DFT results

* L12 TiCo₃ (Pm3̄m), under 16 GPa: GGA-PBEsol lattice constant a 3.465 Å, density 8.966 g/cm³, mean distance to the nearest neighbour 2.450 Å, shortest distance from Co to its first shell of neighbours 2.450 Å, longest distance from Co to its first shell of neighbours 2.450 Å, change in volume -7.434 % [measured: TiCo3 (cubic, Pm-3m) at ambient pressure: a = 3.613 Å]
* indium gallium aluminum arsenide (In₃Ga₄AlAs₈) (Pm), +1% (001) biaxial strain: GGA-PBE lattice constant a 5.952 Å, lattice constant b 4.218 Å, lattice constant c 16.71 Å, density 4.947 g/cm³, mean distance to the nearest neighbour 2.536 Å, shortest distance from In to its first shell of neighbours 2.636 Å
* Ti₂Si₃C₅ (P3m1): GGA-PBE lattice constant a 3.186 Å, lattice constant c 13.20 Å, density 3.436 g/cm³, mean distance to the nearest neighbour 1.935 Å
* magnesium lanthanum oxide (MgLa₂O₄) (I4/mmm): GGA-PBEsol lattice constant a 3.873 Å, lattice constant c 12.42 Å, density 6.528 g/cm³, mean distance to the nearest neighbour 2.118 Å, shortest distance from La to its first shell of neighbours 2.304 Å, longest distance from La to its first shell of neighbours 2.785 Å
* lithium titanium tungsten oxide (LiTiWO₅) (Amm2), -1.5% strain applied along the [001] axis: GGA-PBEsol lattice constant a 10.12 Å, lattice constant b 3.807 Å, lattice constant c 9.563 Å, density 5.744 g/cm³, mean distance to the nearest neighbour 1.873 Å, shortest distance from O to its first shell of neighbours 1.796 Å
* dysprosium nickel boride (DyNi₄B₄) (P4₂/nmc): GGA-PBE lattice constant a 5.042 Å, lattice constant c 7.025 Å
* CdSb-type ZnSb, +2% strain applied along the [100] axis: r²SCAN lattice constant a 6.341 Å, lattice constant b 7.702 Å, lattice constant c 8.091 Å, density 6.291 g/cm³, mean distance to the nearest neighbour 2.659 Å, shortest distance from Zn to its first shell of neighbours 2.657 Å [measured: ZnSb (orthorhombic ZnSb, Pbca): a = 6.162 Å (single crystal, 9 K, single-crystal XRD, on the paper's own axes); unstrained ZnSb (orthorhombic, Pbca): density 6.33 g/cm³ (298 K)]
* Ni₃Sn₂Bi₂ intermetallic (C2/m), +0.75% (001) biaxial strain: GGA-PBEsol lattice constant a 12.51 Å, lattice constant b 4.116 Å, lattice constant c 5.415 Å, density 10.35 g/cm³, mean distance to the nearest neighbour 2.637 Å, shortest distance from Sn to its first shell of neighbours 2.636 Å
* SnSi3 (R3m), +1.5% biaxial strain in the (0001) plane: GGA-PBEsol lattice constant a 4.095 Å, lattice constant c 39.42 Å, density 3.532 g/cm³, mean distance to the nearest neighbour 2.438 Å, shortest distance from Sn to its first shell of neighbours 2.546 Å, longest distance from Sn to its first shell of neighbours 2.599 Å
* Ru2PS2Br (P21), +2.25% biaxial strain in the (001) plane: LDA lattice constant a 5.830 Å, lattice constant b 5.796 Å, lattice constant c 5.698 Å, density 6.507 g/cm³, mean distance to the nearest neighbour 2.266 Å, shortest distance from Br to its first shell of neighbours 2.465 Å
* MgCd2Zn3O6 (Cm): GGA-PBEsol lattice constant a 12.37 Å, lattice constant b 3.336 Å, lattice constant c 7.984 Å, density 5.663 g/cm³, mean distance to the nearest neighbour 2.005 Å, β of the conventional cell 105.5 °
* ordered PdGe₀.₂₅Si₀.₇₅ (Pm), -1% strain applied along the [100] axis: GGA-PBE lattice constant a 5.631 Å, lattice constant b 3.511 Å, lattice constant c 6.230 Å, density 7.853 g/cm³, mean distance to the nearest neighbour 2.463 Å, shortest distance from Ge to its first shell of neighbours 2.526 Å
* LiGaSiO₄ (C2/m), under 12 GPa: GGA-PBEsol lattice constant a 9.646 Å, lattice constant b 5.462 Å, lattice constant c 4.665 Å, density 4.561 g/cm³, mean distance to the nearest neighbour 1.714 Å, shortest distance from O to its first shell of neighbours 1.598 Å
* α-MnTe, -2% (0001) biaxial strain: GGA-PBE (remark: doubtful) lattice constant a 4.036 Å, lattice constant c 6.603 Å, mean distance to the nearest neighbour 2.856 Å, shortest distance from Te to its first shell of neighbours 2.856 Å, longest distance from Te to its first shell of neighbours 2.856 Å [measured: unstrained MnTe (hexagonal, P63/mmc): a = 4.15, c = 6.71 Å]
* HfZrC2 (P4/mmm): GGA-PBE lattice constant a 3.309 Å, lattice constant c 4.676 Å, density 9.526 g/cm³, mean distance to the nearest neighbour 2.338 Å
* molybdenum nitride (MoN) (P6₃/mmc): r²SCAN lattice constant a 2.845 Å, lattice constant c 11.39 Å, density 9.142 g/cm³, mean distance to the nearest neighbour 2.156 Å [measured: MoN (hexagonal): density 9.2 g/cm³ (298 K)]
* hafnium niobium nitride (Hf₂Nb₅N₇) (C2/m): GGA-PBE lattice constant a 10.57 Å, lattice constant b 3.133 Å, lattice constant c 9.463 Å, density 9.813 g/cm³, mean distance to the nearest neighbour 2.196 Å, β of the conventional cell 96.80 °
* rutile HfO2 (P42/mnm): GGA-PBEsol lattice constant a 4.811 Å, lattice constant c 3.198 Å, density 9.444 g/cm³, mean distance to the nearest neighbour 2.076 Å [measured: HfO2 (tetragonal, P42/nmc): density 10010 kg/m³]
* InGaNAs (P3m1): GGA-PBE lattice constant a 3.697 Å, lattice constant c 6.639 Å, density 5.778 g/cm³, mean distance to the nearest neighbour 2.275 Å
* ordered GaTe₀.₂₅Se₀.₇₅ (P3m1), +1.5% strain applied along the [112̄0] axis: rVV10 lattice constant a 3.936 Å, lattice constant c 16.21 Å, density 4.868 g/cm³, mean distance to the nearest neighbour 2.523 Å, shortest distance from Te to its first shell of neighbours 2.658 Å, longest distance from Te to its first shell of neighbours 2.664 Å
* barium strontium titanium oxide (BaSrTi₂O₆) (Fm3̄m): GGA-PBEsol lattice constant a 7.885 Å, density 5.646 g/cm³, mean distance to the nearest neighbour 2.134 Å, shortest distance from Ti to its first shell of neighbours 1.971 Å, longest distance from Ti to its first shell of neighbours 1.971 Å
* iridium cobalt titanium silicide (IrCoTiSi₆) (P3m1), under 4.5 GPa: GGA-PBEsol lattice constant a 3.661 Å, lattice constant c 11.02 Å, density 6.068 g/cm³, mean distance to the nearest neighbour 2.347 Å, mean distance from the Ti site to its 8 nearest neighbours 2.618 Å
* Si2CGe (P-4m2): GGA-PBE lattice constant a 3.451 Å, lattice constant c 5.135 Å, density 3.824 g/cm³, mean distance to the nearest neighbour 2.079 Å, shortest distance from C to its first shell of neighbours 1.995 Å, longest distance from C to its first shell of neighbours 1.995 Å
* Ag6GaAlF12 (R-3m): GGA-PBEsol lattice constant a 6.236 Å, lattice constant c 24.48 Å, density 5.872 g/cm³, mean distance to the nearest neighbour 2.031 Å
* niobium tungsten molybdenum sulfide (NbWMo₂S₈) (P3m1): PBE+D3(BJ) lattice constant a 3.187 Å, lattice constant c 24.01 Å, density 5.702 g/cm³, mean distance to the nearest neighbour 2.417 Å, shortest distance from W to its first shell of neighbours 2.413 Å, longest distance from W to its first shell of neighbours 2.413 Å
* BiSbS₃, 2D slab: GGA-PBEsol lattice constant a 3.925 Å, mean distance to the nearest neighbour 2.723 Å, height between the outermost atoms 6.533 Å, shortest distance from Bi to its first shell of neighbours 2.709 Å, longest distance from Bi to its first shell of neighbours 2.947 Å
* Zn₅S₂Se₂Te (R3m): GGA-PBE lattice constant a 4.039 Å, lattice constant c 49.62 Å, density 4.809 g/cm³, mean distance to the nearest neighbour 2.429 Å
* palladium cobalt silicide (PdCoSi₂) (P2₁/m), +1.5% strain applied along the [100] axis: GGA-PBE lattice constant a 5.492 Å, lattice constant b 3.247 Å, lattice constant c 6.007 Å, density 6.868 g/cm³, mean distance to the nearest neighbour 2.330 Å, shortest distance from Si to its first shell of neighbours 2.274 Å
* RuCo2Pt2Si10 (I4mm), at 12 GPa: GGA-PBEsol lattice constant a 3.746 Å, lattice constant c 28.72 Å, density 7.336 g/cm³, mean distance to the nearest neighbour 2.324 Å, mean distance from the Pt site to its 8 nearest neighbours 2.442 Å
* In₅N₂As₃ (R3m): r²SCAN lattice constant a 3.986 Å, lattice constant c 49.94 Å, density 5.994 g/cm³, mean distance to the nearest neighbour 2.361 Å, shortest distance from In to its first shell of neighbours 2.159 Å, longest distance from In to its first shell of neighbours 2.648 Å
* chromium zirconium fluoride (CrZrF₆) (Fm3̄m): GGA-PBE lattice constant a 8.250 Å, density 3.043 g/cm³, mean distance to the nearest neighbour 2.038 Å
* HfMoN2 (P-6m2), -4.5% biaxial strain in the (0001) plane: GGA-PBE lattice constant a 3.475 Å, lattice constant c 4.572 Å, density 10.50 g/cm³, mean distance to the nearest neighbour 2.006 Å, shortest distance from N to its first shell of neighbours 2.006 Å, longest distance from N to its first shell of neighbours 2.286 Å